hybrid DFT (HSE06) run on H2NiO2 [#8] finished: calculated smallest valence-to-conduction band separation at the same k-point = 5.16 eV; vs expt.: H2NiO2 (P-3m1): band gap = 3.5 eV (powder, UV-Vis diffuse reflectance edge)
DFT (r2SCAN) run on Fr2KYbF6 [Fm-3m] finished: calculated smallest valence-to-conduction band separation at the same k-point = 1.23 eV, calculated energy gap including spin-orbit interaction = 0.90 eV
hybrid DFT (HSE06) run on AlK3Se3 [#14] finished: calculated smallest valence-to-conduction band separation at the same k-point = 3.68 eV, calculated energy gap including spin-orbit interaction = 3.50 eV
hybrid DFT (HSE06) run on PS2ScSe2 [#2] finished: calculated smallest valence-to-conduction band separation at the same k-point = 2.25 eV, calculated energy gap including spin-orbit interaction = 2.23 eV
GW (G0W0 from r²SCAN) run on Mg2CdZnSe4 [I-42m] finished: calculated smallest valence-to-conduction band separation at the same k-point = 3.30 eV, quasiparticle weight at the valence band maximum = 0.78, Z(CBM) = 0.81, calculated energy gap including spin-orbit interaction = 3.18 eV, calculated direct band gap with SOC = 3.18 eV
hybrid DFT (HSE06) run on Sr4BiSbBr2 [P2/m] finished: calculated smallest valence-to-conduction band separation at the same k-point = 1.34 eV, calculated energy gap including spin-orbit interaction = 0.94 eV, calculated direct band gap with SOC = 0.94 eV
hybrid DFT (HSE06) run on OsPtSb2Zr2 [#122] finished: calculated smallest valence-to-conduction band separation at the same k-point = 1.97 eV, calculated energy gap including spin-orbit interaction = 1.66 eV, calculated direct band gap with SOC = 1.80 eV
hybrid DFT (HSE06) run on Np2CmO6 [P-3m1] finished: calculated smallest valence-to-conduction band separation at the same k-point = 0.73 eV
hybrid DFT (HSE06) run on Mn(OH)Cl [Pnma] finished: calculated smallest valence-to-conduction band separation at the same k-point = 4.74 eV
GW (G0W0 from r²SCAN) run on O4SeTe [#9] finished: calculated smallest valence-to-conduction band separation at the same k-point = 4.93 eV, quasiparticle weight at the valence band maximum = 0.77, Z(CBM) = 0.81, calculated energy gap including spin-orbit interaction = 4.69 eV, calculated direct band gap with SOC = 4.81 eV
hybrid DFT (HSE06) run on Li4CrF7 [F-43m] finished: calculated smallest valence-to-conduction band separation at the same k-point = 5.68 eV
hybrid DFT (HSE06) run on AcCFN2 [#63] finished: calculated smallest valence-to-conduction band separation at the same k-point = 4.39 eV, calculated energy gap including spin-orbit interaction = 4.37 eV, calculated direct band gap with SOC = 4.37 eV